At the DFT (LDA) level, cubic BaSrAuSb [F-43m] (remark: without LO-TO splitting) shows a highest Γ-point phonon frequency of 113 1/cm. At the r2SCAN+D3(BJ)-ATM level, orthorhombic HfGe₂ [Cmcm] shows a N(E) within ~0.2 eV of E_F of 0.261 states/eV per atom. At the DFT-r2SCAN level, V3Mo2 [R-3m] (at 6 GPa) shows a N(E) within ~0.2 eV of E_F of 0.782 states/eV per atom. At the DFT-r2SCAN level, Mg3Pt2Au [P4/mmm] (-0.75% biaxial strain in the (110) plane) shows a lowest zone-center optical phonon frequency (negative if imaginary) of 60.45 1/cm. According to TM, Ta6CSb [R-3] has a computed E_g of 0.00 eV. At the DFT-PBEsol level, monoclinic La₂Ag₃Al [Cm] shows a longitudinal wave speed c_L in a polycrystal of 3.554 km/s, a speed of sound (shear waves, polycrystal) of 1.624 km/s and an elastic Debye temperature θ_D of 191.2 K. According to optB88-vdW, monoclinic Ag₂MgGeSeTe₃ [Cm] has a cell volume per atom of 31.8 Å3/atom. At the AM05 level, orthorhombic MgY₂In [Immm] shows a N(E) within ~0.4 eV of E_F of 0.706 states/eV per atom. According to DFT-r2SCAN, Si2Ge3C [Imm2] (+1% biaxial strain in the (001) plane) has a N(E) within ~0.2 eV of E_F of 0.023 states/eV per atom, a ΔE vs. the undeformed cell of 2.146 meV/atom and a mean in-plane stress σ_∥ (positive = tensile) of 1.899 GPa. At the DFT-r2SCAN level, orthorhombic NbSi [Cmcm] shows a ΔH_f of -0.61 eV atom⁻¹. At the AM05 level, orthorhombic HfTi₂Au₂NiAl₃ [Amm2] shows a cell volume per atom of 16.1 Å3/atom. At the DFT-r2SCAN level, hexagonal Ba₂CuAu [P6₃/mmc] (+1.5% uniaxial strain along [1-100], other dimensions held) shows a N(E) within ~0.2 eV of E_F of 0.647 states/eV per atom, a ΔE vs. the undeformed cell of 1.199 meV/atom and a uniaxial normal stress (compression negative) of 0.672 GPa. According to DFT-HSE06, In4N2PAs [Pm] (+6.75% shear strain between [010] and [001]) (remark: without LO-TO splitting) has a highest Γ-point phonon frequency of 509 1/cm. According to DFT-HSE06, orthorhombic CdZn₂S₂Se [C222] has a computed minimum vertical band gap of 1.806 eV. At the DFT-PBEsol level, cubic ScRuCoIn [F-43m] shows a K_0 of 160 GPa. At the DFT-PBEsol level, MgHg3Se4 [P-43m] shows a ΔH_f of -0.44 eV atom⁻¹. At the SevenNet-l3i5 (machine-learned potential) level, tetragonal BeTe [P4₂/mnm] (-1% uniaxial strain along [110]) shows a cell volume per atom of 23.8 Å3/atom. At the DFT-PBEsol level, monoclinic Zr₂Ta₂CN [P2/m] shows a ΔH_f of -0.93 eV atom⁻¹. At the DFT-r2SCAN level, cubic Mg₂YAg [F-43m] shows a cell volume per atom of 22.2 Å3/atom. According to MACE-MPA-0 (machine-learned potential), Ba2Ca2SiGeO8 [Pm] has a cell volume per atom of 16.4 Å3/atom. According to SevenNet-l3i5+D3(BJ) (machine-learned potential), SrPbO3 [C2/m] has a K_0 of 90 GPa. According to DFT-PBEsol, orthorhombic Y₂AgGe [Amm2] (on the lattice of Y2AgSi) has a room-temperature resistivity of 50.3 μΩ·cm. According to DFT-PBEsol, orthorhombic Pd₅In [Cmmm] has a ΔH_f of -0.32 eV atom⁻¹. At the PET-OMat-S (machine-learned potential) level, monoclinic MgSnO₃ [P2₁/m] (-0.8% uniaxial strain along [010]) shows a ΔE vs. the undeformed cell of 0.530 meV/atom and a uniaxial normal stress (compression negative) of -1.565 GPa. According to MACE-MPA-0 (machine-learned potential), orthorhombic MoCo₂ [Cmcm] (at 20 GPa) has a lowest zone-center optical phonon frequency (negative if imaginary) of 112.4 1/cm. At the AM05 level, CsMgAuS2 [Cmme] (remark: doubtful) shows a harmonic average of the effective mass of holes over crystal directions of 0.491 m_0. According to BEEF-vdW, MoVS2Se2 [P3m1] has a ΔH_f of -0.78 eV atom⁻¹. According to PET-MAD-S 1.6 (machine-learned potential), orthorhombic CsRbSbF₅ [Amm2] has a G_VRH of 9.03 GPa, a Young's modulus (Voigt–Reuss–Hill average) of 23.92 GPa, a highest zone-center phonon frequency of the computed cell of 530.1 1/cm, a mixing energy relative to Rb₂SbF₅ and Cs₂SbF₅ in the Cmcm structure of 6.368 meV/atom, a Poisson's ratio (Hill) of 0.325 and a longitudinal wave speed c_L in a polycrystal of 2.784 km/s. According to DFT-PBEsol, monoclinic Ti₂CrMn₂Fe [C2/m] has a lowest zone-center optical phonon frequency (negative if imaginary) of 182.5 1/cm. According to DFT-HSE06, monoclinic HfO2 [P21/c] (at 2 GPa) has a cell volume per atom of 11.2 Å3/atom. When HfO2 (P21/c) at ambient pressure is measured, the volume is 11.53 Å³/atom (diffraction). According to DFT-PBEsol, tetragonal Pt₂CuIn [I4/mmm] has an elastic Debye temperature θ_D of 270.9 K. According to DFT-r2SCAN, tetragonal In₂GaP₂Sb [I-4m2] (at 0.5 GPa) has a cell volume per atom of 26.4 Å3/atom.